Computed values

Compound & Space group & Case & experiment & Functional & Remark & Result \\
\hline
Al$_6$C$_3$N$_2$ & No. 166 & neutral nitrogen vacancy, 33-atom cell & - & DFT-LDA & doubtful & net μ$_{spin}$ per cell 0.000 Bohr magnetons; maximum site-projected spin moment 0.000 Bohr magnetons \\
Th$_4$AsP$_3$Te$_4$ & No. 121 & - & - & DFT-LDA & doubtful & DOS near E$_F$ (about ±0.4 eV) 0.275 states/eV per atom \\
SnAsSe3 & - & In substituting for Sn in a sheet, 1 in 6 & - & HSE06 hybrid DFT & - & net μ$_{spin}$ per cell 1 Bohr magnetons; maximum site-projected spin moment 0.194 Bohr magnetons \\
ordered CdS$_{0.5}$Se$_{0.5}$ & No. 156 & - & - & r2SCAN meta-GGA & - & theoretical largest eigenvalue gap in the neighborhood of the Fermi level 1.162 eV; theoretical energy gap between occupied and unoccupied states 1.162 eV \\
RbMg$_2$AsSe & No. 119 & neutral rubidium self-interstitial, under -1% of biaxial strain in the (001) plane (on the ordered crystal's own axes), 25-atom cell & - & GGA-PBE & - & theoretical largest eigenvalue gap in the neighborhood of the Fermi level 0.560 eV; theoretical energy gap between occupied and unoccupied states 0.000 eV \\
W$_2$MoS$_6$ & No. 8 & two-dimensional structure, 2 layers & - & HSE06@PBE & doubtful & IP 5.52 eV \\
BiSbSe$_3$(010) & No. 9 & 11.2 Å film & - & rSCAN & doubtful: it includes the strain energy of another functional's geometry & surface energy 0.08 J/m² \\
Al2PAs & R3m & neutral As vacancy, 28-atom cell & - & r2SCAN meta-GGA & - & maximum site-projected spin moment 0.149 Bohr magnetons \\
ordered MgSe$_{0.75}$Te$_{0.25}$(010) & No. 8 & 6.5 Å film & - & DFT-LDA & - & electron affinity (EA) 3.41 eV \\
Ge5Si2C & P3m1 & (11-20) surface, 3.8 Å film & - & GGA-PBEsol & doubtful: the cells may differ in a second way, such as a distortion that only some of them made, so their differences needn't come from the stated change & surface energy 0.55 J/m² \\
NaCl-type HfC & - & silicon-for-carbon substitution, 1 in 27 & - & r2SCAN meta-GGA & doubtful & substitutional energy 3.33 eV \\
Ba$_4$CdSnAs$_4$ & No. 8 & - & - & WC & - & theoretical E$_g$ 0.00 eV \\
Sn3GeSe8 & P-3m1 & sheet, 2 layers & - & r2SCAN+D3(BJ) & - & IP 6.15 eV \\
Ga$_6$PAs$_5$ & No. 156 & - & - & r2SCAN meta-GGA & - & a 3.968 Å; cell parameter along the c axis 19.65 Å \\
ScInGa$_2$O$_6$ & No. 146 & - & - & GGA-PBEsol & - & a 5.192 Å; cell parameter along the c axis 14.04 Å; ρ 6.008 g/cc; ⟨d$_{NN}$⟩ 1.977 Å; mean separation ⟨d⟩ between gallium and its 6 closest neighbors 2.013 Å \\
WHfMoReSe$_8$ & No. 25 & - & - & GGA-PBE & doubtful: it includes the strain energy of another functional's geometry & formation energy -0.57 eV atom⁻¹ \\
ordered In$_{0.5}$Al$_{0.5}$P$_{0.5}$Sb$_{0.5}$ & No. 160 & beryllium-for-aluminum substitution, 25% Be & - & r2SCAN meta-GGA & - & a 4.198 Å; cell parameter along the c axis 20.88 Å; avg. dopant–NN distance (4 neighbors) 2.406 Å; relative variation of the volume per atom -3.406 % \\
InSe & R3m & sheet, 3 layers & - & PBEsol+D3 & - & IP 5.46 eV \\
LiAlS2 & R3m & (11-20) surface, 9.5 Å film & - & PBE+D4 & - & electron affinity (EA) 3.79 eV \\
Cs$_2$FI & No. 127 & tellurium-for-iodine substitution, 1 in 8 & - & r2SCAN meta-GGA & - & net μ$_{spin}$ per cell 0.998 Bohr magnetons; maximum site-projected spin moment 0.433 Bohr magnetons \\
ordered W$_{0.25}$Mo$_{0.75}$S$_2$ & No. 25 & neutral molybdenum self-interstitial, 24-atom cell, from the pure elements & - & optB86b-vdW & doubtful: it includes the strain energy of another functional's geometry & formation energy E$_f$ 2.52 eV \\
HfTi3Si3Ge & Pm & - & - & GGA-PBE & - & volume 15.8 Å^3/atom \\
WC(10-10) & No. 194 & 10.1 Å film & WC (P-6m2): work function 3.6 eV (Richardson value, A = 2.7 A/cm2K2, thermionic emission) & GGA-PBEsol & - & work function φ 4.59 eV \\
HfZr3S8 & P1 & neutral Zr vacancy (site 1 of 3), 24-atom cell & - & GGA-PBEsol & - & mean radial displacement of the defect's first coordination shell (positive outward) 0.193 Å; maximum change in position of a host atom 1.213 Å \\
Ga$_2$NP(11-20) & No. 156 & 7.1 Å film & - & GGA-PBE & - & surface energy 0.30 J/m² \\
alpha-cristobalite SiO$_2$ & No. 96 & - & volume 14.27 Å³/atom (diffraction) & MACE-MPA-0 (machine-learned potential) & - & volume 15.5 Å^3/atom \\
monoclinic InNbSe2Te2 & P2/m, No. 10 & - & - & r2SCAN meta-GGA & - & DOS near E$_F$ (about ±0.4 eV) 0.344 states/eV per atom \\
ordered ZnTe$_{0.5}$Se$_{0.5}$ & No. 8 & - & - & GGA-PBEsol & - & formation energy -0.52 eV atom⁻¹ \\
orthorhombic Ag2PbSiS4 & Aem2, No. 39 & - & - & MACE-MPA-0 (machine-learned potential) & - & volume 24.6 Å^3/atom \\
Sn2Ge3S7Se3 & - & sheet & - & GGA-PBEsol & - & enthalpy of mixing from the two-dimensional end members Sn$_5$S$_7$Se$_3$ and Ge$_5$S$_7$Se$_3$ of the same structure type 16.06 meV atom⁻¹ \\
ordered Hf$_{0.5}$Ti$_{0.5}$Ge$_{0.5}$Si$_{1.5}$ & No. 5 & - & - & r2SCAN meta-GGA & - & a 4.963 Å; cell length b 8.508 Å; cell parameter along the c axis 5.044 Å; β angle of the conventional unit cell 119.4 deg \\
beta-Ag2Te & P21/c & (010) surface, 9.1 Å film & - & r2SCAN+D4 & - & IP 4.94 eV \\